DFT-HSE06 predicts that MnNb3Ta2 (R-3m, #166) has a calculated band gap of 0.00 eV.

DFT-PBEsol gives V2CaO6 (C2/m, #12) (remark: doubtful) an a of 10.61 angstrom. Experimentally, V2CaO6 (C2/m) has a = 10.049, b = 3.671, c = 7.033 Å (powder XRD, on the paper's own axes).

r2SCAN+SOC gives Sr2PtAl (R3m) (+2% uniaxial strain along [11-20]) a N(E) within ~0.2 eV of EF of 0.772 states/eV per atom and a mean carrier speed at the Fermi energy of 4.219 10⁵ m/s.

DFT-PBEsol gives FeCu (Cmmm, #65) a volume of 11.2 Å^3/atom.

DFT-r2SCAN gives BiLaBa2O6 (Fm-3m, #225) a calculated minimum direct band gap of 3.041 eV. When BiLaBa2O6 (C2/m) is measured, the band gap is 1.6 eV (optical absorption).

r2SCAN+SOC gives CuPtW (P-6m2, #187) a N(E) within ~0.2 eV of EF of 0.395 states/eV per atom and a mean carrier speed at the Fermi energy of 5.692 10⁵ m/s.

DFT-PBEsol gives AuMoZr2 (Fm-3m, #225) (+2% (001) biaxial strain) (remark: without LO-TO splitting) a highest optical phonon frequency at Γ of 202 cm^-1.

DFT-r2SCAN predicts that GaAgSeTe (Cc, #9) has a volume of 27.7 Å^3/atom.